monoclinic Hf4Zr4C4N [C2/m, no. 12] by PET-MAD-S 1.6 (machine-learned potential) → volume 15.4 Å³ per atom
tetragonal NaAcPb2S4 [I-4m2, no. 119] by SevenNet-l3i5 (machine-learned potential) → volume 27.0 Å³ per atom
SnGe2SSe5 [Cm] by rev-vdW-DF2 → volume 23.7 Å³ per atom
orthorhombic ordered Cs0.2Rb0.8Br [Immm, no. 71] by PET-MAD-S 1.6 (machine-learned potential) → volume 43.2 Å³ per atom
Ta3Zn2N [P4132] by r2SCAN+rVV10 → volume 13.9 Å³ per atom
monoclinic ordered Cd0.5Hg0.5Se [Cm, no. 8] by SevenNet-0+D3(BJ) (machine-learned potential) → volume 29.2 Å³ per atom
Pb5Se3Te2 [Immm] by HSE → volume 31.5 Å³ per atom
tetragonal BaCoGe [P4/nmm, no. 129] by GGA-PBEsol → volume 25.8 Å³ per atom
Sn2Ge4Te5S [Pm] by MACE-MPA-0 (machine-learned potential) → volume 30.6 Å³ per atom
hexagonal YAu2In [P63/mmc, no. 194] by r²SCAN → volume 21.7 Å³ per atom [measured: YAu2In (Fm-3m): volume = 20.58 Å³/atom (diffraction)]
orthorhombic Zr2RhCo [Cmcm, no. 63] by HSE → volume 17.1 Å³ per atom
Ba6Se3S2 [C2] by GGA-PBEsol → volume 36.9 Å³ per atom
rhombohedral CdSn3Se4 [R-3m, no. 166] by PET-OMAD-S (machine-learned potential) → volume 25.3 Å³ per atom
cubic SrAuBi [F-43m, no. 216] by GGA-PBEsol → volume 29.3 Å³ per atom [measured: SrAuBi (P63/mmc): volume = 28.80 Å³/atom (diffraction)]
monoclinic ordered Al0.5In0.5B2NSb2 [Cm, no. 8] by GGA-PBEsol → volume 16.5 Å³ per atom
monoclinic IrIn [C2/m, no. 12] by PET-MAD-S 1.6 (machine-learned potential) → volume 18.3 Å³ per atom
elpasolite Cs2NaUCl6 by GGA-PBEsol → volume 31.9 Å³ per atom
orthorhombic Al2O3 [Pbcn, no. 60] by SevenNet-0 (machine-learned potential) → volume 8.6 Å³ per atom [measured: Al2O3 (R-3c): volume = 8.50 Å³/atom (diffraction)]
hexagonal ordered Ba0.5Ca0.5As [P-6m2, no. 187] by MACE-MPA-0 (machine-learned potential) → volume 31.8 Å³ per atom
ZrTiV3Ir [R3m] by r²SCAN → volume 15.7 Å³ per atom
tetragonal CoPtNiCuAl4 [I4mm, no. 107] by MACE-MPA-0 (machine-learned potential) → volume 12.8 Å³ per atom
monoclinic ordered In0.2Al0.8As0.4Sb0.6 [Cm, no. 8] by HSE → volume 27.5 Å³ per atom
trigonal Pt2Pd7 [P-31m, no. 162] by MACE-MPA-0 (machine-learned potential) → volume 15.5 Å³ per atom
rhombohedral Hf3VTe8 [R-3m, no. 166] by rev-vdW-DF2 → volume 29.4 Å³ per atom
tetragonal TaRu2Ge [I4/mmm, no. 139] by r2SCAN+SOC → volume 14.6 Å³ per atom
orthorhombic AgCuAu2Sn2 [Cmme, no. 67] by GGA-PBEsol → volume 18.8 Å³ per atom
hexagonal Sc6RuP2 [P-62m, no. 189] by MACE-MPA-0 (machine-learned potential) → volume 19.2 Å³ per atom
monoclinic K2BaCd2Te4 [C2/m, no. 12] by SevenNet-0 (machine-learned potential) → volume 39.8 Å³ per atom
tetragonal HfTaGe [P4/nmm, no. 129] by r2SCAN+SOC → volume 18.2 Å³ per atom
tetragonal ordered Ta0.5Nb2.5In [I4/mmm, no. 139] by optB88-vdW → volume 19.1 Å³ per atom
BaZn2AlGa4 [Immm] by r²SCAN → volume 20.0 Å³ per atom
Ru4Co [R-3m] by PET-OMat-S (machine-learned potential) → volume 13.3 Å³ per atom